Simulation summary

Task: estimate the r²SCAN+rVV10 result for a (100)-oriented tetragonal LaCu2Si2 surface (I4/mmm) (8.2 Å slab).
Answer: near-Fermi-level density of states (DOS, window half-width ≈ 0.2 eV) 0.420 states/eV per atom

Q: What does DFT-LDA give for the (110) surface plane of galena (lead(II) sulfide) (12.7 Å slab)?
A: The E_vac − E_VBM is 4.9 eV.
In the lab, PbS (Fm-3m) shows an ionisation energy of 5 eV (photoemission threshold).

Task: estimate the DFT (PBEsol) result for tetragonal ordered Hf0.5Ti0.5C (P4/mmm).
Answer: elastic Debye temperature θD 653.1 K

Task: estimate the DFT (PBEsol) result for a (11-20)-oriented rhombohedral ordered CdS0.25Se0.25Te0.5 surface (R3m) (6.6 Å slab).
Answer: E_vac − E_VBM 5.5 eV

Task: estimate the revPBE result for Cd2Zn2Se3S (Fmm2) (remark: doubtful: it includes the strain energy of another functional's geometry).
Answer: formation energy referenced to the P-4m2 phases of CdZnS2 and CdZnSe2 3.898 meV/atom

Task: estimate the DFT (PBEsol) result for cubic BaZrO3 (Pm-3m).
Answer: cell volume per atom 15 Å³/atom
Measurements on BaZrO3 (Pm-3m) find a volume of 14.73 Å³/atom (diffraction).

Task: estimate the DFT (PBE) result for a (010)-oriented orthorhombic IrPtGe2 surface (Pmc2_1) (12.6 Å slab).
Answer: surface energy 1.6 J m-2

Task: estimate the DFT-LDA result for a free-standing 2D crystal of CdI2-type cobalt dioxide (2-layer).
Answer: near-Fermi-level density of states (DOS, window half-width ≈ 0.2 eV) 0.839 states/eV per atom, spin polarization near EF -53.99 % and largest single-site spin moment (m_max) 0.613 Bohr magnetons